With r²SCAN+rVV10, we obtain for NbSe<sub>2</sub> (niobium diselenide) [No. 166] (remark: doubtful: it includes the strain energy of another functional's geometry) a formation energy of -0.94 eV/atom. Calculations on a sheet of SnBiSbTe4 with DFT-PBEsol yield a formation energy of -0.16 eV/atom. With DFT (LDA), we obtain for Sc<sub>5</sub>AlN<sub>6</sub> [No. 12] (remark: doubtful: it includes the strain energy of another functional's geometry) a formation energy of -2.21 eV/atom. Calculations on Mg<sub>2</sub>Zn<sub>3</sub>CdSSe<sub>5</sub> [No. 156] with DFT-PBE yield a formation energy of -0.86 eV/atom. Calculations on HfSiO<sub>4</sub> (hafnium silicate) [No. 31] with SCAN (remark: doubtful: it includes the strain energy of another functional's geometry) yield a formation energy of -3.25 eV/atom. Experimentally, HfSiO4 (I41/amd) has a formation enthalpy of -2050 kJ/mol (powder, 298 K, drop solution calorimetry). With DFT-PBEsol, we obtain for BaSrTiSnO<sub>6</sub> [No. 216] a formation energy of -2.75 eV/atom. With MACE-MPA-0 (machine-learned potential), we obtain for Ni<sub>5</sub>PtSi<sub>3</sub> [No. 38] (remark: doubtful: it relaxed to a cell whose proportions differ from the given one's by over 8%) a formation energy of -0.53 eV/atom. Calculations on RhTe2 [Pnnm] with AM05 (remark: doubtful: it includes the strain energy of another functional's geometry) yield a formation energy of -0.40 eV/atom. Calculations on GeO<sub>2</sub> (germanium dioxide) [No. 181] with DFT-PBE yield a formation energy of -1.52 eV/atom. In the lab, GeO2 (phase not stated) shows a formation enthalpy of -558 kJ/mol (298 K). Calculations on Ga2Al2P3N [I-42m] with DFT (LDA) yield a formation energy of -0.57 eV/atom. Calculations on Li<sub>4</sub>Mg<sub>3</sub>Bi [No. 229] with PET-OMat-S (machine-learned potential) yield a formation energy of -0.19 eV/atom. With MACE-MPA-0 (machine-learned potential), we obtain for NaBa2O6Cl [Fm-3m] a formation energy of -1.16 eV/atom. With DFT (LDA), we obtain for Al<sub>2</sub>Ga<sub>4</sub>Se<sub>3</sub>S<sub>3</sub> [No. 8] a formation energy of -0.75 eV/atom. Calculations on Sc2InAlN4 [Cm] with LAK (remark: doubtful: it includes the strain energy of another functional's geometry) yield a formation energy of -1.26 eV/atom. Calculations on ordered Sc<sub>0.5</sub>In<sub>0.5</sub>N [No. 123] with rev-vdW-DF2 (remark: doubtful: it includes the strain energy of another functional's geometry) yield a formation energy of -0.92 eV/atom. Calculations on KS (dipotassium disulfide) [No. 189] with PBE+D2 (remark: doubtful: it includes the strain energy of another functional's geometry) yield a formation energy of -1.08 eV/atom. Experiment gives KS (P-62m) a formation enthalpy of -432 kJ/mol for K2S2 (powder, 298.15 K, National Bureau of Standards selected value from evaluated thermochemical measurements). Calculations on ordered Sn<sub>0.2</sub>Si<sub>0.4</sub>Ge<sub>0.4</sub> [No. 8] with MACE-MPA-0 (machine-learned potential) yield a formation energy of 0.08 eV/atom. With DFT-PBEsol, we obtain for a sheet of Bi4Sb2Se6Te3 (remark: doubtful: it includes the strain energy of another functional's geometry) a formation energy of -0.23 eV/atom. With DFT-PBEsol, we obtain for CrB<sub>4</sub> (chromium tetraboride) [No. 71] a formation energy of -0.35 eV/atom. Calculations on SnGe2S2O4 [P1] with DFT-PBE yield a formation energy of -0.98 eV/atom. With PW91, we obtain for MgCdInGa<sub>3</sub>O<sub>8</sub> [No. 160] a formation energy of -1.93 eV/atom. With PET-OMat-S (machine-learned potential), we obtain for AuCd-type MoPt a formation energy of -0.34 eV/atom. With rev-vdW-DF2, we obtain for Ta<sub>2</sub>NbSi<sub>6</sub> [No. 21] (remark: doubtful: it includes the strain energy of another functional's geometry) a formation energy of -0.47 eV/atom. Calculations on LaSO [Cmce] with DFT (LDA) (remark: doubtful: it includes the strain energy of another functional's geometry) yield a formation energy of -2.87 eV/atom.